Calculated properties

HSE06 run on ilmenite-type magnesium metagermanate, at the lattice parameters of MgTiO3 finished: calculated energy gap = 5.67 eV [experiment: unstrained MgGeO3 (Pbca): optical gap = 5.68 eV (polycrystal, 295 K, diffuse reflectance)]
PBEsol run on trigonal MoNbRu (space group P3m1) finished: theoretical density = 10.44 g/cm^3, average nearest-neighbor distance = 2.687 Å, unit cell dimension a = 4.389 Å, cell length c = 2.765 Å, mean distance d_avg of the 8 nearest atoms from the Ru site = 2.720 Å